{"compound": "RbClF", "space_group": "I4/mmm, No. 139", "method": "PET-MAD-S 1.6 (machine-learned potential)", "remark": "without LO-TO splitting", "highest zone-center phonon frequency [cm-1]": 439}
{"compound": "GaNiFeMn", "space_group": "F-43m, No. 216", "system": "pressurized to 10 GPa", "method": "r2SCAN", "remark": "without LO-TO splitting", "highest zone-center phonon frequency [cm-1]": 294}
{"compound": "LaPdPb2Si", "space_group": "I4mm", "method": "PET-MAD-S 1.6 (machine-learned potential)", "remark": "without LO-TO splitting", "highest zone-center phonon frequency [cm-1]": 348}
{"compound": "Fr2K2OI2", "space_group": "I4/mmm", "method": "PBEsol", "remark": "without LO-TO splitting", "highest zone-center phonon frequency [cm-1]": 254}
{"compound": "NiSc2Sb", "space_group": "Amm2, No. 38", "system": "at the lattice parameters of Sc2NiAs", "method": "PBEsol", "remark": "without LO-TO splitting", "highest zone-center phonon frequency [cm-1]": 311}
{"compound": "Ag2Pt5Pd", "space_group": "Immm, No. 71", "method": "r2SCAN", "remark": "without LO-TO splitting", "highest zone-center phonon frequency [cm-1]": 214}
{"compound": "TaNi5", "space_group": "P-62m", "system": "-3% uniaxial strain along [0001]", "method": "HSE06", "remark": "without LO-TO splitting", "highest zone-center phonon frequency [cm-1]": 322}
{"compound": "SrAlN", "space_group": "P4/nmm", "method": "MACE-MPA-0 (machine-learned potential)", "remark": "without LO-TO splitting", "highest zone-center phonon frequency [cm-1]": 706}
{"compound": "ZnS", "space_group": "R3m, No. 160", "system": "at the lattice parameters of ZnSe", "lab value": "unstrained ZnS (F-43m): highest zone-centre phonon = 277 cm⁻¹ (Raman scattering at room temperature)", "method": "r2SCAN", "remark": "without LO-TO splitting", "highest zone-center phonon frequency [cm-1]": 284}
{"compound": "alpha-Ta2C", "space_group": "P-3m1", "system": "+3.6% shear strain between [11-20] and [1-100]", "method": "r2SCAN", "remark": "without LO-TO splitting", "highest zone-center phonon frequency [cm-1]": 683}
{"compound": "Al5AsSb4", "space_group": "Imm2", "system": "at 1 GPa", "method": "r2SCAN", "remark": "without LO-TO splitting", "highest zone-center phonon frequency [cm-1]": 348}
{"compound": "Al2Te3", "space_group": "Cc, No. 9", "system": "pressurized to 1 GPa", "method": "r2SCAN", "remark": "without LO-TO splitting", "highest zone-center phonon frequency [cm-1]": 364}
{"compound": "TiO2", "space_group": "Ibam", "lab value": "TiO2 (rutile, P42/mnm): highest zone-centre phonon = 826 cm⁻¹ (B2g, highest Raman-active mode)", "method": "r2SCAN", "remark": "without LO-TO splitting", "highest zone-center phonon frequency [cm-1]": 991}
{"compound": "PbGe3", "space_group": "I-42d", "method": "PET-OMAD-S (machine-learned potential)", "remark": "without LO-TO splitting", "highest zone-center phonon frequency [cm-1]": 256}
{"compound": "ordered PtSSe0.5Te0.5", "space_group": "P3m1, No. 156", "method": "r2SCAN+rVV10", "remark": "without LO-TO splitting", "highest zone-center phonon frequency [cm-1]": 322}
{"compound": "CdHgS2", "space_group": "R3m", "system": "at 1.5 GPa", "method": "PET-OMat-S (machine-learned potential)", "remark": "without LO-TO splitting", "highest zone-center phonon frequency [cm-1]": 289}
{"compound": "GaV4Ge", "space_group": "P4/mmm, No. 123", "system": "biaxially strained by +2% in the (001) plane", "method": "SevenNet-l3i5 (machine-learned potential)", "remark": "without LO-TO splitting", "highest zone-center phonon frequency [cm-1]": 302}
{"compound": "Al2GaN3", "space_group": "P-3m1, No. 164", "method": "PBEsol", "remark": "without LO-TO splitting", "highest zone-center phonon frequency [cm-1]": 762}
{"compound": "ordered CaS0.5Se0.5", "space_group": "R3m, No. 160", "method": "PBEsol", "remark": "without LO-TO splitting", "highest zone-center phonon frequency [cm-1]": 278}
{"compound": "V5Ge", "space_group": "Cmmm, No. 65", "system": "pressurized to 5 GPa", "method": "HSE06", "remark": "without LO-TO splitting", "highest zone-center phonon frequency [cm-1]": 358}
{"compound": "AlAgMgTe3", "space_group": "Cm, No. 8", "method": "HSE03", "remark": "without LO-TO splitting", "highest zone-center phonon frequency [cm-1]": 333}
{"compound": "tetradymite Bi2Te2S", "system": "shear strain of +1.12% between the [1-100] and [0001] directions", "method": "rVV10", "remark": "without LO-TO splitting", "highest zone-center phonon frequency [cm-1]": 183}
{"compound": "ScSbNi2O6", "space_group": "R3, No. 146", "lab value": "highest zone-centre phonon = 723 cm⁻¹ (polycrystal, unpolarised Raman)", "method": "PET-OMat-S (machine-learned potential)", "remark": "not the ground state; without LO-TO splitting", "highest zone-center phonon frequency [cm-1]": 679}
{"compound": "Ga2AgV", "space_group": "P4/mmm, No. 123", "method": "HSE06", "remark": "without LO-TO splitting", "highest zone-center phonon frequency [cm-1]": 288}
{"compound": "Cu2ZnSiS4", "space_group": "Pmn21", "method": "PBEsol", "remark": "without LO-TO splitting", "highest zone-center phonon frequency [cm-1]": 510}
{"compound": "AgLaTe", "space_group": "P4/nmm, No. 129", "system": "+1.5% uniaxial deformation along [100]", "method": "HSE06", "remark": "without LO-TO splitting", "highest zone-center phonon frequency [cm-1]": 141}
{"compound": "Sn3C", "space_group": "P-3m1, No. 164", "method": "HSE06", "remark": "without LO-TO splitting", "highest zone-center phonon frequency [cm-1]": 590}
{"compound": "CdY2Ag", "space_group": "P4/mmm", "system": "+1.2% biaxial strain in the (001) plane", "method": "r2SCAN", "remark": "without LO-TO splitting", "highest zone-center phonon frequency [cm-1]": 146}
{"compound": "α-O", "system": "pressurized to 4.5 GPa", "method": "HSE06+D3", "remark": "without LO-TO splitting", "highest zone-center phonon frequency [cm-1]": 1751}
{"compound": "ScRbO2", "space_group": "P4/nmm, No. 129", "system": "pressurized to 3 GPa", "method": "r2SCAN+D3(BJ)", "remark": "without LO-TO splitting", "highest zone-center phonon frequency [cm-1]": 799}
{"compound": "PbK2I4", "space_group": "C2/m, No. 12", "system": "at the lattice parameters of Rb2PbI4", "method": "HSE06", "remark": "without LO-TO splitting", "highest zone-center phonon frequency [cm-1]": 99}
{"compound": "CuKCs4O2S", "space_group": "P4/mmm, No. 123", "method": "r2SCAN", "remark": "without LO-TO splitting", "highest zone-center phonon frequency [cm-1]": 625}